Calculated properties

GGA-PBEsol gives a sheet of MgGeI4 (on the lattice of CdGeI4) an E_vac − E_CBM of 3.47 eV.

r2SCAN+D3(BJ) gives ordered In₀.₅Ga₀.₅S₀.₁₂₅Se₀.₈₇₅ in Pm, no. 6 a unit-cell parameter a of 6.676 Å, a lattice parameter b of 3.859 Å, a cell parameter along the c axis of 16.52 Å, a D_calc of 5.162 g/cc, an average distance from each atom to its closest neighbor of 2.531 Å and a lattice parameter β (conventional cell) of 90.03 deg.

LAK gives NbP in I41md (remark: without LO-TO splitting) a maximum zone-center phonon frequency (no LO-TO splitting) of 383 cm⁻¹. In experiments on NbP (I41md), the highest zone-centre phonon is 391 cm⁻¹ (single crystal, Raman at room temperature).

GGA-PBE predicts that CuHgSBr in Pmma (+3% biaxial strain in the (100) plane) has an electron band mass of 0.31 m_e.

PBE+D3(BJ) gives ordered SnS₁.₅Se₀.₅ in P3m1, no. 156 a unit-cell parameter a of 3.705 Å, a cell parameter along the c axis of 11.69 Å, a D_calc of 4.928 g/cc and an average distance from each atom to its closest neighbor of 2.609 Å.

WC gives TaNiSi4 in R-3m a theoretical bandgap of 0.00 eV.

Stillinger-Weber (force field) gives CdZn4S4Se in R3m (-0.75% biaxial strain in the (0001) plane) a V/N of 21.2 Å³/atom.

GGA-PBEsol gives LaRh₃Ga₂ in P6/mmm, no. 191 (-2% biaxial strain in the (0001) plane) a theoretical bandgap of 0.00 eV.

LDA predicts that α-MoO3 in Pnma (-1% uniaxial strain along [100]) has a V/N of 11.8 Å³/atom. In the lab, unstrained MoO3 (Pnma) shows a volume of 12.69 Å³/atom (diffraction).

GGA-PBE predicts that Zn₂HfSnO₆ in R3, no. 146 (+1.6% biaxial strain in the (10-10) plane) has a V/N of 12.1 Å³/atom.

GGA-PBE predicts that ordered GaP₀.₇₅As₀.₂₅ in Amm2, no. 38 (at 6 GPa) has a V/N of 20.1 Å³/atom.

PBE+D3 predicts that 3C-aluminum nitride (-0.8% biaxial strain in the (110) plane) has a strain energy per atom of 1.923 meV atom⁻¹ and an average in-plane normal stress (+ tensile, − compressive) of -3.707 GPa.